DFT results

At the PBE+U level, Ba3Cr2O8 [R-3m] shows an electronic permittivity of 4.72. According to HSE06 hybrid DFT, corundum-type Co4Nb2O9 (r2SCAN+U relaxed structure) (remark: on the structure from r²SCAN+U) has an electronic permittivity of 4.83. According to HSE06 hybrid DFT, columbite-(Mn) (MnNb2O6) (r2SCAN+U relaxed structure) (remark: on the structure from r²SCAN+U) has an electronic permittivity of 4.83. At the PBE0 level, Bi2Mo2O9 [P21/c] shows an electronic permittivity of 4.47. According to r2SCAN0, orthorhombic CaTa2O6 has an electronic permittivity of 4.07. At the B3LYP level, perovskite SmScO3 shows an electronic permittivity of 4.19. As measured, BaO (Fm-3m) has an electronic permittivity of 4 (square of refractive index). According to r2SCANh, rock salt BaO [Fm-3m] has an electronic permittivity of 3.71. Experiment gives GaAs (F-43m) an electronic permittivity of 10.9 (cubic). At the r2SCAN with independent particles and G0W0's gap level, zinc blende GaAs [F-43m] (r2SCAN-optimized structure) shows an electronic permittivity of 10.4. Measurements on Bi2Te3 (R-3m) find an electronic permittivity of 50 (single crystal, along c, infrared optics). At the B3LYP level, rhombohedral Bi2Te3 (remark: it relaxed far from the starting structure) shows an electronic permittivity of 11.5. In experiments on CuBr (F-43m), the electronic permittivity is 4.4. According to PBE0, gamma-CuBr has an electronic permittivity of 4.10. According to PBE+U, triphylite (LiFePO4) has an electronic permittivity of 3.15. At the revPBE+D3 level, columbite CaNb2O6 shows an electronic permittivity of 4.67. At the HSEsol level, double perovskite Ba2GdNbO6 [I4/m] shows an electronic permittivity of 4.32. According to revPBE, Bi12GeO20 [I23] has an electronic permittivity of 5.99. At the r2SCANh level, Ca2MgSi2O7 [P-421m] shows an electronic permittivity of 2.67. When BaZrO3 (Pm-3m) is measured, the electronic permittivity is 4. At the PBE0 level, cubic BaZrO3 shows an electronic permittivity of 4.22. At the r2SCANh level, Sr2AlNbO6 [Fm-3m] shows an electronic permittivity of 4.06. According to r2SCANh, CaGa2O4 [Pna21] has an electronic permittivity of 3.16. Experiment gives NaI (Fm-3m) an electronic permittivity of 3 (rock-salt). According to r2SCAN meta-GGA, rock salt NaI (cell and ions relaxed in r2SCAN+rVV10) has an electronic permittivity of 3.21. As measured, PbS (Fm-3m) has an electronic permittivity of 17.2. According to r2SCAN+rVV10 with independent particles and r2SCAN+rVV10's gap, galena (PbS) [Fm-3m] (cell and ions relaxed in r2SCAN+rVV10) has an electronic permittivity of 14.7. According to DFT (PBEsol), Bi3FeMo2O12 [C2/c] has an electronic permittivity of 6.57. In the lab, LiNbO3 (R3c) shows an electronic permittivity of 4.5 (single crystal, at 1060 nm, square of refractive index at 1.06 um). According to r2SCAN with independent particles and G0W0's gap, ferroelectric LiNbO3 [R3c] (r2SCAN-optimized structure) has an electronic permittivity of 4.56. At the BLYP level, SmAlO3 perovskite shows an electronic permittivity of 4.24. In the lab, SrCl2 (Fm-3m) shows an electronic permittivity of 2.7 (fluorite, 80 K). At the r2SCAN+D3 level, fluorite-type SrCl2 shows an electronic permittivity of 2.79.